First-principles data

HSE12 gives a bismuth-on-selenium substitution (Bi_{Se}) (site 2 of 2) in Li2KRbSe2 in P4mm (substituted fraction x = 1/8) (remark: doubtful: the run may have ended in a false, metastable or unconverged electronic or spin state) a calculated maximum bandgap in the neighbourhood of the Fermi energy of 1.759 eV and a calculated highest occupied to lowest unoccupied eigenvalue gap of 0.000 eV. B1WC gives delafossite InAgO2 a calculated maximum bandgap in the neighbourhood of the Fermi energy of 1.505 eV and a calculated highest occupied to lowest unoccupied eigenvalue gap of 1.505 eV. When InAgO2 (R-3m) is measured, the band gap is 2.05 eV (3-layer polytype, powder, diffuse reflectance). DD-PBE0 predicts that a beryllium-on-cadmium substitution (Be_{Cd}) in ilmenite SnCdO3 in R-3 (substituted fraction x = 1/8) has a calculated maximum bandgap in the neighbourhood of the Fermi energy of 3.395 eV and a calculated highest occupied to lowest unoccupied eigenvalue gap of 3.395 eV. In the lab, undoped SnCdO3 (ilmenite, R-3) shows a band gap of 3.07 eV. HSE06 hybrid DFT gives a sodium-on-strontium substitution (Na_{Sr}) in tetragonal perovskite HfSrO3 (substituted fraction x = 1/6) a calculated maximum bandgap in the neighbourhood of the Fermi energy of 5.294 eV, a calculated highest occupied to lowest unoccupied eigenvalue gap of 0.000 eV, a net spin magnetic moment per cell of 0.996 Bohr magnetons and a largest atomic spin magnetic moment of 0.107 Bohr magnetons. As measured, undoped HfSrO3 (cubic perovskite, Pm-3m) has a band gap of 6.1 eV. HSE06 hybrid DFT predicts that an aluminum-on-gallium substitution (Al_{Ga}) (next to 1 Ga and 3 Se) in a sheet of Ga3TeSeS (substituted fraction x = 1/18) has a calculated maximum bandgap in the neighbourhood of the Fermi energy of 2.343 eV and a calculated highest occupied to lowest unoccupied eigenvalue gap of 2.343 eV. HSE06 hybrid DFT gives Al5In2As7 in Cm a calculated maximum bandgap in the neighbourhood of the Fermi energy of 1.960 eV and a calculated highest occupied to lowest unoccupied eigenvalue gap of 1.960 eV. DFT-LDA predicts that a nanosheet of BiSbSeTe2 has a calculated maximum bandgap in the neighbourhood of the Fermi energy of 0.618 eV and a calculated highest occupied to lowest unoccupied eigenvalue gap of 0.618 eV. CAM-B3LYP gives Tl2RbCsI4 in P2/m a calculated maximum bandgap in the neighbourhood of the Fermi energy of 6.439 eV and a calculated highest occupied to lowest unoccupied eigenvalue gap of 6.439 eV. HSE06 hybrid DFT predicts that SnSi15 in Cm has a calculated maximum bandgap in the neighbourhood of the Fermi energy of 0.306 eV and a calculated highest occupied to lowest unoccupied eigenvalue gap of 0.306 eV. HLE16 predicts that an antimony-on-tin substitution (Sb_{Sn}) in SnMgF6 in R-3 (substituted fraction x = 1/4) has a calculated maximum bandgap in the neighbourhood of the Fermi energy of 3.091 eV and a calculated highest occupied to lowest unoccupied eigenvalue gap of 0.685 eV. HSE06 hybrid DFT predicts that a neutral missing oxygen atom (v_{O}) (site 3 of 8) in Zn4CdMg3O8 in P3m1 (48-site supercell) has a calculated maximum bandgap in the neighbourhood of the Fermi energy of 2.155 eV and a calculated highest occupied to lowest unoccupied eigenvalue gap of 2.155 eV. HSE06 hybrid DFT predicts that Zn6Mg2S5Se3 in P3m1 has a calculated maximum bandgap in the neighbourhood of the Fermi energy of 2.672 eV and a calculated highest occupied to lowest unoccupied eigenvalue gap of 2.672 eV. HSE06 hybrid DFT predicts that Hg5ZnS6 in P3m1 has a calculated maximum bandgap in the neighbourhood of the Fermi energy of 0.634 eV and a calculated highest occupied to lowest unoccupied eigenvalue gap of 0.634 eV. SG4 predicts that MgCd2SSe2 in P3m1 has a calculated maximum bandgap in the neighbourhood of the Fermi energy of 0.206 eV and a calculated highest occupied to lowest unoccupied eigenvalue gap of 0.206 eV. revPBE0 predicts that a neutral missing tellurium atom (v_{Te}) (site 2 of 5) in Zn5CdSeTe5 in Cm (36-site supercell) (remark: doubtful: the step to a band edge, which was taken from another method's bands, may not hold here) has a calculated maximum bandgap in the neighbourhood of the Fermi energy of 2.727 eV and a calculated highest occupied to lowest unoccupied eigenvalue gap of 2.727 eV. TM gives Zn substituting for Bi in Ba2BiSbO6 in R-3 (1 in 4) a calculated maximum bandgap in the neighbourhood of the Fermi energy of 1.866 eV and a calculated highest occupied to lowest unoccupied eigenvalue gap of 0.000 eV. MVS predicts that neutral interstitial hydrogen (H_{i}) in HfGe5N8 in R-3m (28-site supercell) has a calculated maximum bandgap in the neighbourhood of the Fermi energy of 1.954 eV and a calculated highest occupied to lowest unoccupied eigenvalue gap of 0.000 eV. HSE06 hybrid DFT predicts that Ca2SnO4 in Pbam has a calculated maximum bandgap in the neighbourhood of the Fermi energy of 4.505 eV and a calculated highest occupied to lowest unoccupied eigenvalue gap of 4.505 eV. Experimentally, Ca2SnO4 (Pbam) has a band gap of 5.05 eV. HSE06 hybrid DFT gives Pb7S6Se in R-3 a calculated maximum bandgap in the neighbourhood of the Fermi energy of 0.873 eV and a calculated highest occupied to lowest unoccupied eigenvalue gap of 0.873 eV. HSE06 hybrid DFT gives a zirconium-on-gallium substitution (Zr_{Ga}) (4-fold site) in Ga2Ca2O5 in Ima2 (substituted fraction x = 1/8) a calculated maximum bandgap in the neighbourhood of the Fermi energy of 3.583 eV and a calculated highest occupied to lowest unoccupied eigenvalue gap of 0.000 eV. HSE06 hybrid DFT predicts that Zn2KCsAs2 in P-3m1 has a calculated maximum bandgap in the neighbourhood of the Fermi energy of 1.130 eV and a calculated highest occupied to lowest unoccupied eigenvalue gap of 1.130 eV. HSE06 hybrid DFT gives a neutral Sc vacancy (site 1 of 2) in Sc2InN3 in C2/c (36-atom cell) a calculated maximum bandgap in the neighbourhood of the Fermi energy of 2.020 eV, a calculated highest occupied to lowest unoccupied eigenvalue gap of 0.000 eV, a net spin magnetic moment per cell of 3 Bohr magnetons and a largest atomic spin magnetic moment of 0.409 Bohr magnetons. rev-vdW-DF2 predicts that Si2CN4 in Aea2 has a calculated maximum bandgap in the neighbourhood of the Fermi energy of 4.415 eV and a calculated highest occupied to lowest unoccupied eigenvalue gap of 4.415 eV. HISS gives Al2Ca2O5 in Ima2 a calculated maximum bandgap in the neighbourhood of the Fermi energy of 6.266 eV and a calculated highest occupied to lowest unoccupied eigenvalue gap of 6.266 eV. r2SCAN meta-GGA gives a sodium-on-strontium substitution (Na_{Sr}) (site 3 of 3) in SrSiO3 in P-1 (substituted fraction x = 1/6) a calculated maximum bandgap in the neighbourhood of the Fermi energy of 5.204 eV and a calculated highest occupied to lowest unoccupied eigenvalue gap of 0.000 eV. HSE12s gives a neutral Cd-on-Te antisite (site 3 of 3) in Cd2Zn6S5Te3 in P3m1 (48-atom cell) a calculated maximum bandgap in the neighbourhood of the Fermi energy of 0.495 eV and a calculated highest occupied to lowest unoccupied eigenvalue gap of 0.495 eV. mTASK gives In2Rb4S5 in P-1 a calculated maximum bandgap in the neighbourhood of the Fermi energy of 4.310 eV and a calculated highest occupied to lowest unoccupied eigenvalue gap of 4.310 eV. HSE06+D3(BJ) gives a selenium-on-sulfur substitution (Se_{S}) (4-fold site) in BiSbOS2 in Cmme (substituted fraction x = 1/12) a calculated maximum bandgap in the neighbourhood of the Fermi energy of 0.318 eV and a calculated highest occupied to lowest unoccupied eigenvalue gap of 0.318 eV. r2SCAN meta-GGA gives neutral antisite aluminum on the tungsten sublattice (Al_{W}) in WMnAl2O8 in Cmmm (48-site supercell) a calculated maximum bandgap in the neighbourhood of the Fermi energy of 0.612 eV and a calculated highest occupied to lowest unoccupied eigenvalue gap of 0.000 eV. GW (G0W0@PBE) gives neutral antisite cadmium on the zinc sublattice (Cd_{Zn}) (site 1 of 3) in ordered Cd0.625Zn0.375Se in Cm (32-site supercell) a calculated maximum bandgap in the neighbourhood of the Fermi energy of 1.339 eV and a calculated highest occupied to lowest unoccupied eigenvalue gap of 1.339 eV. HSE06 hybrid DFT predicts that a neutral In vacancy in In4GaNAs4 in I-4 (30-atom cell) has a calculated maximum bandgap in the neighbourhood of the Fermi energy of 0.347 eV and a calculated highest occupied to lowest unoccupied eigenvalue gap of 0.000 eV. HSE06@PBE gives a neutral Te vacancy in wurtzite CdTe in P63mc (36-atom cell) a calculated maximum bandgap in the neighbourhood of the Fermi energy of 1.695 eV and a calculated highest occupied to lowest unoccupied eigenvalue gap of 1.695 eV. Measurements on CdTe (P63mc) find a band gap of 1.47 eV (film, UV-Vis absorption).